Calculated properties

Crystal; Symmetry; Case; Method; Remark; Result; experiment
BN; F-43m; Pd substituting for B, 1 in 27; TASK; -; "computed largest E_g near the Fermi energy 2.427 eV; computed HOMO-LUMO energy gap ΔE_HL 0.267 eV"; undoped BN (zincblende, F-43m): band gap = 6.4 eV (300 K, indirect)
In2GaAlN4; Amm2; O substituting for N (next to 2 Ga and 2 In), 6.25% O; TASK; -; "computed largest E_g near the Fermi energy 1.390 eV; computed HOMO-LUMO energy gap ΔE_HL 0.000 eV"; -
Sc2InAlN4; R3m; -; r2SCAN meta-GGA; -; "computed largest E_g near the Fermi energy 1.370 eV; computed HOMO-LUMO energy gap ΔE_HL 1.370 eV"; -
double perovskite strontium aluminum niobate; -; point defect Co(Al), 1 in 4; r2SCAN meta-GGA; -; "computed largest E_g near the Fermi energy 2.050 eV; computed HOMO-LUMO energy gap ΔE_HL 2.050 eV"; -
cubic stannic oxide; Pa-3; point defect H(O), 1 in 16; HSE06 hybrid DFT; -; "computed largest E_g near the Fermi energy 3.060 eV; computed HOMO-LUMO energy gap ΔE_HL 0.000 eV"; undoped SnO2 (P42/mnm): band gap = 3.6 eV (0 K)
BaTiO3; Amm2; -; HSE06 hybrid DFT; -; "computed largest E_g near the Fermi energy 3.905 eV; computed HOMO-LUMO energy gap ΔE_HL 3.905 eV"; BaTiO3 (tetragonal, P4mm): band gap = 3.26 eV (298 K)
Ba3SrTa2O9; P63/m; point defect Se(O) (5-fold site), 1 in 18; r2SCAN0; -; "computed largest E_g near the Fermi energy 4.423 eV; computed HOMO-LUMO energy gap ΔE_HL 4.423 eV"; -
ordered Mg0.2Zn0.8O; R3m; point defect N(O) (site 4 of 5), 6.67% N; HSE06 hybrid DFT; doubtful; "computed largest E_g near the Fermi energy 1.509 eV; net magnetic moment of the simulation cell (spin only) 1 Bohr magnetons; maximum site-projected spin moment 0.524 Bohr magnetons"; Mg0.2Zn0.8O (alloy, wurtzite, P63mc): optical gap = 3.75 eV (film, 300 K, nominal composition, Mg fraction 0.1725 by EDX, Tauc plot of absorption)
Li2MnTeO6; C2; neutral Te-on-Li antisite (6-fold site), 30-atom cell; RS-DDH; doubtful; computed largest E_g near the Fermi energy 2.431 eV; -
t-zirconium dioxide; -; point defect Sn(Zr), 1 in 16; r2SCAN meta-GGA; -; "computed largest E_g near the Fermi energy 4.654 eV; computed HOMO-LUMO energy gap ΔE_HL 4.654 eV"; undoped ZrO2 (tetragonal, P42/nmc): band gap = 5.8 eV
La2NbO5; I4/m; point defect S(O) (next to 4 La), 1 in 20; DFT (PBEsol); -; "computed largest E_g near the Fermi energy 1.565 eV; computed HOMO-LUMO energy gap ΔE_HL 1.565 eV"; -
Rb6AlSb3; P21/m; neutral point defect V(Sb) (8-fold site), 40-atom cell; r2SCAN+D4; -; "computed largest E_g near the Fermi energy 0.534 eV; computed HOMO-LUMO energy gap ΔE_HL 0.193 eV"; -
Sr4GeS5; I4; In substituting for Sr, 1 in 16; HSE06 hybrid DFT; doubtful: the cells may differ in a second way, such as a distortion that only some of them made, so their differences needn't come from the stated change; "computed largest E_g near the Fermi energy 1.063 eV; computed HOMO-LUMO energy gap ΔE_HL 1.063 eV"; -
MgCrP2O7; C2; neutral point defect V(O) (site 3 of 4), 33-atom cell; HSE06 hybrid DFT; -; "computed largest E_g near the Fermi energy 4.016 eV; computed HOMO-LUMO energy gap ΔE_HL 4.016 eV; net magnetic moment of the simulation cell (spin only) 12 Bohr magnetons; maximum site-projected spin moment 3.387 Bohr magnetons"; -
MnGaAlO4; Cmcm; neutral point defect V(Al), 28-atom cell; B1WC; not the ground state; "computed largest E_g near the Fermi energy 0.732 eV; net magnetic moment of the simulation cell (spin only) 17 Bohr magnetons; maximum site-projected spin moment 4.030 Bohr magnetons"; -
Ge11Si; Pm; neutral point defect V(Si), 48-atom cell; HSE06 hybrid DFT; -; "computed largest E_g near the Fermi energy 0.248 eV; computed HOMO-LUMO energy gap ΔE_HL 0.000 eV"; -
Bi4V2O11; P-1; -; HSE06 hybrid DFT; -; "computed largest E_g near the Fermi energy 3.550 eV; computed HOMO-LUMO energy gap ΔE_HL 3.550 eV"; -
wolframite-type magnesium tungsten oxide; -; -; GW (G₀W₀@HSE06); -; "computed largest E_g near the Fermi energy 5.563 eV; computed HOMO-LUMO energy gap ΔE_HL 5.563 eV"; band gap = 4.06 eV (wolframite, direct, optical absorption)
MgPb7Se8; C2/m; point defect Sb(Se) (site 4 of 4), 6.25% Sb; HSE06 hybrid DFT; -; "computed largest E_g near the Fermi energy 0.683 eV; computed HOMO-LUMO energy gap ΔE_HL 0.000 eV"; -
Au2ZnAt4; P-42m; -; r2SCAN+D4; -; "computed largest E_g near the Fermi energy 0.502 eV; computed HOMO-LUMO energy gap ΔE_HL 0.502 eV"; -
tetragonal STO; -; point defect F(O) (6-fold site), 16.7% F; r2SCAN meta-GGA; doubtful: a missing or small moment may come from starting with too little spin, or none; computed largest E_g near the Fermi energy 2.662 eV; undoped SrTiO3 (I4/mcm): band gap = 3.2 eV (single crystal, 4.2 K, spectroscopic ellipsometry)
ordered Sn0.75Ge0.25O2; Cm; neutral point defect V(Sn) (site 1 of 3), 36-atom cell; r2SCANh; -; "computed largest E_g near the Fermi energy 1.152 eV; computed HOMO-LUMO energy gap ΔE_HL 0.482 eV; net magnetic moment of the simulation cell (spin only) 4 Bohr magnetons; maximum site-projected spin moment 0.883 Bohr magnetons"; -
ordered WS1.4Se0.6; -; point defect Te(S) (site 3 of 7) in a sheet, 1 in 14; GFN1-xTB (tight binding); -; "computed largest E_g near the Fermi energy 2.113 eV; computed HOMO-LUMO energy gap ΔE_HL 2.113 eV"; -
Ga4Al4Te3Se5; P3m1; point defect P(Te) (site 1 of 3), 1 in 9; HSE06+D3(BJ); -; "computed largest E_g near the Fermi energy 0.809 eV; computed HOMO-LUMO energy gap ΔE_HL 0.000 eV"; -
ordered Ge0.4375Si0.5625; Cm; point defect P(Si) (site 9 of 9), 1 in 27; vdW-DF-cx; doubtful: the result may owe much to the strain of another method's geometry; computed largest E_g near the Fermi energy 0.335 eV; -
MnBiS2Cl; Pnma; neutral S-on-Bi antisite, 40-atom cell; r2SCAN+rVV10; not the ground state; "computed largest E_g near the Fermi energy 0.472 eV; computed HOMO-LUMO energy gap ΔE_HL 0.000 eV"; -
α-YSF; P4/nmm; Te substituting for S, 1 in 8; PBE0; -; "computed largest E_g near the Fermi energy 2.630 eV; computed HOMO-LUMO energy gap ΔE_HL 2.630 eV"; -
KBC4N4; I41/a; neutral point defect V(K), 40-atom cell; r2SCAN meta-GGA; -; "computed largest E_g near the Fermi energy 6.406 eV; computed HOMO-LUMO energy gap ΔE_HL 0.000 eV"; -
RbNaPb2As2; P3m1; -; HSE06 hybrid DFT; -; "computed largest E_g near the Fermi energy 0.520 eV; computed HOMO-LUMO energy gap ΔE_HL 0.520 eV"; -
SnGe5Te6; Cm; point defect In(Ge) (site 4 of 5), 1 in 15; AM05; -; "computed largest E_g near the Fermi energy 0.232 eV; computed HOMO-LUMO energy gap ΔE_HL 0.000 eV"; -
B4PAs2Sb; Cm; neutral B vacancy (next to 1 As, 2 P and 1 Sb), 48-atom cell; HSE06 hybrid DFT; -; "computed largest E_g near the Fermi energy 0.806 eV; computed HOMO-LUMO energy gap ΔE_HL 0.000 eV"; -
wurtzite CdS; P63mc; -; PBEsol+D3(BJ); -; "computed largest E_g near the Fermi energy 1.016 eV; computed HOMO-LUMO energy gap ΔE_HL 1.016 eV"; band gap = 2.42 eV (bulk)